Calculated properties

PBEsol+D3(BJ) run on rock-salt strontium telluride [Fm-3m, no. 225] finished: calculated widest gap near the Fermi level = 2.058 eV, calculated gap between filled and empty levels = 2.058 eV [experimental value: smallest direct gap = 3.6 eV (optical spectroscopy)]
r2SCAN+rVV10 run on ordered Zn0.5Hg0.5Te(11-20) slab [R3m, no. 160], 4.5 Å film finished: ionization potential = 5.51 eV
PBE run on W2Mo [Cmme] finished: density of states within about 0.2 eV of the Fermi level = 0.521 states/eV per atom
PBE run on In2CS(11-20) slab [R3m, no. 160], 7.7 Å film finished: electron affinity = 4.37 eV